[PBEsol+D3(BJ)] cubic perovskite lithium barium hydride, neutral lithium vacancy, 40-atom cell, from the pure elements (remark: doubtful: it includes the strain energy of another functional's geometry): defect formation energy = 3.49 eV
[DFT (PBE)] D03 Fe3Co in Fm-3m, (110) surface, 6.0 Å film: mean distance to the nearest neighbour = 2.442 Å, distance between the film's outermost nuclei = 4.114 Å, shortest distance between two atoms = 2.405 Å
[MACE-MPA-0 (machine-learned potential)] HfSnO4 in P21/m, (010) surface, 6.9 Å film: surface energy = 0.96 J/m2
[DFT-LDA] monoclinic VSnS₄ in P2/m, isolated sheet, 1 layer: work function = 6.04 eV
[DFT (PBEsol)] CrSn2 in P6422, (0001) surface, 5.0 Å film: mean distance to the nearest neighbour = 2.816 Å, distance between the film's outermost nuclei = 2.775 Å, shortest distance between two atoms = 2.816 Å
[r2SCAN meta-GGA] monoclinic lithium selenate (Li₂SeO₄) in P2₁/c: energy of formation = -1.56 eV/atom; vs measured: Li2SeO4 (R-3): formation enthalpy -1127.7 kJ/mol (single crystal, 298.15 K, solution calorimetry)
[DFT-LDA] rhombohedral NiZnSe₂ in R-3m, (11-20) facet, 3.6 Å film: density of states within about 0.2 eV of the Fermi level = 1.214 states/eV per atom
[DFT (PBEsol)] cubic cobalt (Co) in Fm-3m, (001) facet, 19.3 Å film: density of states within about 0.2 eV of the Fermi level = 1.145 states/eV per atom, spin polarisation near the Fermi level = -74.18 %, largest spin moment on one atom = 1.806 μB
[DFT (PBEsol)] rhombohedral calcium stannate (CaSnO₃) in R-3, (0001) facet, 15.2 Å film: ionization energy = 4.37 eV; vs measured: CaSnO3 (Pnma): ionisation energy 8.207 eV (film, 17 nm, in situ UPS)
[MACE-MPA-0 (machine-learned potential)] cubic BaSrHfTiO₆ in F-43m: shear modulus (Hill average) = 97.52 GPa, Young's modulus (Hill average) = 244.6 GPa, highest zone-centre vibration of the computed cell = 780.2 cm⁻¹, Poisson's ratio (Hill average) = 0.254, longitudinal speed of sound in a polycrystal = 6.649 km/s, transverse speed of sound in a polycrystal = 3.818 km/s
[BLYP] tetragonal FeNi₂Pt in P4/mmm: density of states within about 0.4 eV of the Fermi level = 0.902 states/eV per atom, spin polarisation near the Fermi level = -56.92 %, largest spin moment on one atom = 2.928 μB
[PET-OMat-S (machine-learned potential)] SrCdSnH2 in P3m1, (11-20) surface, 14.2 Å film: surface energy = 0.39 J/m2